| crystal | space group | case | method | remark | result | experiment |
|---|---|---|---|---|---|---|
| ErScSb | P4/nmm | - | DFT-PBE | - | mass per unit volume 7.31 g/cm^3; decomposition energy ΔE_d (compound minus competing phases) -50 meV atom⁻¹; N(E_F) 0.73 per eV per atom | - |
| Mg₆SiSb₂Te | P4̄m2, No. 115 | - | DFT-PBE | - | net spin moment 0.00 μB/atom | - |
| YSc₃ | P6₃/mmc, No. 194 | - | DFT-PBE | - | net spin moment 0.00 μB/atom | - |
| PrZnH | P4/mmm, No. 123 | - | DFT (r2SCAN) | 4f moments left out | net spin moment 0.00 μB/atom | - |
| RbAlSi | P63/mmc | - | r2SCAN+rVV10 | - | mass per unit volume 2.59 g/cm^3; energy of cohesion 3.21 eV/atom | - |
| RhSn4 | P4/mmm | - | DFT (r2SCAN) | - | net spin moment 0.00 μB/atom | - |
| FeHPO₄ | P2₁, No. 4 | - | r2SCAN+U+rVV10 | - | mass per unit volume 3.54 g/cm^3; decomposition energy ΔE_d (compound minus competing phases) 41 meV atom⁻¹ | - |
| Cs₃MgBr₄Cl | I4/mcm, No. 140 | - | DFT (r2SCAN) | - | E_form -2.00 eV/atom | - |
| Sr₃Fe₂O₅Br₂ | I4/mmm, No. 139 | - | r2SCAN+U+rVV10 | - | net spin moment 0.00 μB/atom | - |
| Y₂MgFe₃ | R3̄m, No. 166 | - | DFT (r2SCAN) | - | mass per unit volume 5.48 g/cm^3; energy of cohesion 3.85 eV/atom; N(E_F) 0.509 per eV per atom | - |
| Pt₄AlSi | P4/mmm, No. 123 | - | DFT (r2SCAN) | - | cell volume per atom 15.6 Å³ per atom | - |
| BF₃ (trifluoroborane) | P4₁2₁2, No. 92 | scheme: MBD, parts: molecules | PBE+MBD | - | PBE+MBD volume per atom 14.87 Å³ per atom; PBE+MBD lattice energy 24.6 kJ/mol | BF3 (P-1): volume = 14.54 Å³/atom (diffraction) |